Calculated properties

Calculations on CsCl-type ZrRu (+1.2% biaxial strain in the (001) plane) with PBE yield a computed VBM–CBM gap of 0.00 eV.
Calculations on TiVCN in No. 123 (+3% uniaxial strain along [001]) with PBEsol (remark: doubtful) yield a total energy per atom referenced to zero strain of 15.83 meV/atom.
With Stillinger-Weber (force field), we obtain for Cd3Zn5S8 in P3m1 a compression modulus of 82 GPa.
Calculations on SmLa intermetallic in No. 221 with PBEsol yield an electronic density of states near the Fermi level (within about 0.2 eV) of 5.275 states/eV per atom, an average Fermi velocity of 1.021 10⁵ m/s, a spin polarization ratio near the Fermi energy of 82.08 %, a maximum spin magnetic moment on a single atom of 5.631 Bohr magnetons and an energy relative to the P4/mmm phase of 61.26 meV/atom.
With PBE, we obtain for SnSi5C6 in No. 5 (at 15 GPa) a computed VBM–CBM gap of 1.37 eV.
With PBE, we obtain for SnGeSi2O8 in Pm an a-axis length of 4.401 Å, a cell length b of 2.883 Å, a unit cell dimension c of 8.967 Å, a volumetric mass density of 5.481 g cm⁻³, an avg. NN distance r_NN of 1.848 Å and a β (conventional cell) of 90.10 deg.
With PBE, we obtain for CrVO3 (chromium vanadium oxide) in No. 155 a V/N of 9.9 Å^3/atom.
Calculations on 1T-HfSe2 in P-3m1 with GW (G0W0@PBE) yield a computed VBM–CBM gap of 0.91 eV. In experiments on it, the band gap is 1.22 eV (CdI2-type layered hexagonal, single crystal, 300 K, optical absorption).
With PBEsol, we obtain for an atomically thin sheet of CdCl2 (cadmium dichloride) (-1% biaxial strain in its plane) an E_vac − E_CBM of 3.87 eV.
With PBE, we obtain for L10 PtZn in P4/mmm (at 9 GPa) a wavenumber of the lowest-lying optical phonon at the Brillouin zone centre (negative if imaginary) of 167.5 cm-1.
With PBEsol, we obtain for ordered SnSe0.5Te0.5 in No. 166 a volumetric mass density of 6.478 g cm⁻³, an avg. NN distance r_NN of 3.020 Å, an a-axis length of 4.324 Å, a unit cell dimension c of 21.09 Å and a mean Sn-site bond distance (CN = 6) of 3.055 Å.
Calculations on ordered Ge0.5Si0.5O2 in No. 216 with rigid-ion Morse (force field) (remark: without LO-TO splitting) yield a highest-frequency Γ mode without LO–TO splitting of 1112 cm-1.